r2SCAN predicts that K3Bi2(PO4)3 (space group C2/c) has an electron self-trapping energy of 1.17 eV, a depth of the self-trapped electron's level of 2.91 eV and a self-trapping energy of an electron on a metal or metalloid of 1.17 eV.

HSEsol gives KCu16Be7Si8Te31Br (space group Cm) a calculated band gap of 0.86 eV.

r2SCAN+rVV10 gives NaZnSnPS (space group R3m) a calculated band gap of 1.53 eV.

optB86b-vdW gives a (11-2)-oriented BiTeSe4 surface (space group P2/m) (remark: perhaps lowered by a distortion) a surface energy of 0.34 J/m2.

HSE06 gives Ga23Ge2As12P11 (space group P3m1) (spin-restricted) a calculated band gap of 0.31 eV.

r2SCAN+rVV10 gives a (31-2)-oriented SiB4CP4 surface (space group Cm) (remark: may be polar) a surface energy of 2.90 J/m2.

r2SCAN+rVV10 gives RbTe3 (space group Cmcm) an exfoliation energy of 19.6 meV/Å² and an exfoliation energy without the dispersion term of 5.7 meV/Å².

When CrSiTe3 (R-3) is measured, the saturation moment per atom is 0.56 μB (single crystal, 2 K, vibrating sample magnetometry). r2SCAN+rVV10 gives chromium silicon telluride (space group R-3) a net moment of 0.60 μB/atom.

r2SCAN gives Sr2Y2(CN2)5 (space group C2/m) a mean surface energy of the equilibrium shape of 0.53 J/m², a share of the equilibrium shape on its main form of face of 32 %, a flatness of the equilibrium shape of 1.03, an elongation of the equilibrium shape of 1.57, a sphericity of the equilibrium shape of 0.84 and a formation energy of a 5 nm particle of -0.870 eV per atom.

r2SCAN gives the carbon interstitial (C_i) in Ni20Sn3B6 (space group Fm-3m) a change of the cell's net moment with one C atom added of 0.00 μB.

r2SCAN predicts that La4Ti3O12 (space group P-1) has a density of 5.93 g/cm³ and a cohesive energy of 6.96 eV/atom.

r2SCAN predicts that Sc2PtGe (space group P21/m) has a density of 7.78 g/cm³, a cohesive energy of 5.55 eV/atom and a states at Fermi level of 0.122 per eV per atom.

r2SCAN predicts that LiMgSn2Ta3WO16 (space group P-421m) has a bulk modulus of 159 GPa.

r2SCAN predicts that KBaScMoO6 (space group F-43m) has a net moment of 0.00 μB/atom.

r2SCAN+rVV10 gives BaLa2ZnSe5 (space group I4/mcm) a bulk modulus of 56 GPa.

RPBE gives the (311) surface of ErPt2 (space group Fd-3m) an adsorption energy of O by RPBE of -1.77 eV.